formula & space group & case & observed & method & remark & result \\
\hline
tetragonal Cu2GeTe4Zn & No. 121 & point defect Ta(Ge), on 1 of 4 sublattice sites & - & PBE0 & doubtful: a missing or small moment may come from starting with too little spin, or none & calculated widest gap near the Fermi level 0.482 eV; calculated gap between filled and empty levels 0.000 eV; net spin moment of the cell 0.000 μB; largest spin moment on one atom 0.000 μB \\
orthorhombic MgO8Sn2Zn3 & No. 44 & - & - & hybrid DFT (HSE06) & - & calculated widest gap near the Fermi level 3.051 eV; calculated gap between filled and empty levels 3.051 eV \\
rhombohedral Ga3In3O12W & No. 146 & point defect Vac(Ga)[0], 38-site supercell & - & DD-r2SCANH & - & calculated widest gap near the Fermi level 3.002 eV; calculated gap between filled and empty levels 3.002 eV; net spin moment of the cell 3 μB; largest spin moment on one atom 1.023 μB \\
tetragonal nickel dicyanamide & No. 136 & - & - & N12 & doubtful & calculated widest gap near the Fermi level 2.882 eV \\
tetragonal barium zirconate & No. 140 & - & BaZrO3 (Pm-3m): band gap = 4.97 eV (powder, 295 K, diffuse reflectance) & HSE03 & - & calculated widest gap near the Fermi level 4.460 eV; calculated gap between filled and empty levels 4.460 eV \\
Al2B3N5 & I-4m2 & Ga substituting for B (site 2 of 2), 6.67% Ga & - & DFT-PBEsol & - & calculated widest gap near the Fermi level 2.414 eV; calculated gap between filled and empty levels 2.414 eV \\
orthorhombic Cd4SSe3 & No. 25 & point defect As(S), on 1 of 4 sublattice sites & - & hybrid DFT (HSE06) & - & calculated widest gap near the Fermi level 1.249 eV; calculated gap between filled and empty levels 0.000 eV \\
cubic manganese hexafluorotitanate & No. 225 & point defect O(F), on 1 of 24 sublattice sites & - & DFT (r2SCAN) & doubtful & calculated widest gap near the Fermi level 0.440 eV \\